Calculated properties

* polar orthorhombic ZrO<sub>2</sub>: hybrid DFT (HSE06) theoretical direct gap E<sub>g</sub>,dir 5.713 eV, harmonic mean of the directional hole effective masses 1.848 m₀ [experiment: ZrO2 (monoclinic, P21/c): smallest direct gap 5.3 eV (electron energy loss spectroscopy)]
* K<sub>2</sub>CaSnO<sub>4</sub> (P2/m): hybrid DFT (HSE06) theoretical direct gap E<sub>g</sub>,dir 3.660 eV
* C<sub>6</sub>H<sub>10</sub>INPbS<sub>2</sub> (P-1): DD-PBE0 theoretical direct gap E<sub>g</sub>,dir 4.711 eV
* MgB<sub>4</sub> (Pnma), +3.6% biaxial strain in (001), no Poisson relaxation: hybrid DFT (HSE06) theoretical direct gap E<sub>g</sub>,dir 0.878 eV, harmonic mean of the directional hole effective masses 0.208 m₀, strain energy 26.49 meV per atom, mean biaxial stress (tension positive) 12.61 GPa
* monoclinic YCuSnS3 (yttrium copper tin sulfide) (P21/m, monoclinic): DFT-LDA theoretical direct gap E<sub>g</sub>,dir 1.473 eV
* BaCu<sub>2</sub>GeS<sub>4</sub> (I222): DFT (PBEsol) theoretical direct gap E<sub>g</sub>,dir 0.434 eV [experiment: BaCu2GeS4 (P3121): band gap 2.49 eV (UV-vis diffuse reflectance)]
* InAl7As7Sb (Cm): evGW0@r2SCAN theoretical direct gap E<sub>g</sub>,dir 1.873 eV
* Hf<sub>2</sub>SnSSe<sub>5</sub> (P3m1), -2% biaxial strain parallel to (0001): HSE06+D3 theoretical direct gap E<sub>g</sub>,dir 1.673 eV, harmonic mean of the directional hole effective masses 0.274 m₀, strain energy 9.846 meV per atom, mean biaxial stress (tension positive) -3.119 GPa